CoZnSiO₄ (Imma) by DFT-PBEsol -> calculated largest gap near EF 0.564 eV, calculated HOMO-LUMO gap 0.564 eV
GaAl₅N₆ (P3m1) by PBEsol+D3(BJ) -> calculated largest gap near EF 3.573 eV, calculated HOMO-LUMO gap 3.573 eV
Zn₂STe (P3m1), Al substitutional on Zn (next to 4 Te), x_Al = 6.25% by DFT-r2SCAN -> calculated largest gap near EF 1.077 eV, calculated HOMO-LUMO gap 0.000 eV; vs observed: undoped ZnS0.5Te0.5 (alloy): band gap = 2.36 eV
PbCdSSe (R3m), Bi substituting for Pb, 1 in 7 by DFT-PBEsol -> calculated largest gap near EF 0.467 eV, calculated HOMO-LUMO gap 0.000 eV
Sn₃SiO₈ (C2/m) by DFT-PBEsol -> calculated largest gap near EF 0.727 eV, calculated HOMO-LUMO gap 0.727 eV
GaAlN2 (P3m1), neutral Ga vacancy (site 1 of 2), 32-atom cell by DFT (LDA) (remark: doubtful: the moment doesn't fit the electron count, so bands are partly filled on this k-mesh) -> calculated largest gap near EF 1.627 eV, calculated HOMO-LUMO gap 0.000 eV
GeSi₅N₈ (I4̄), neutral missing N atom (next to 1 Ge and 2 Si), 28 atoms per supercell by DFT-PBEsol -> calculated largest gap near EF 1.251 eV, calculated HOMO-LUMO gap 0.169 eV
Na3BiO4 (P2/c) by DFT-HSE06 (remark: doubtful) -> calculated largest gap near EF 2.545 eV; vs observed: band gap = 2.61 eV (monoclinic, powder)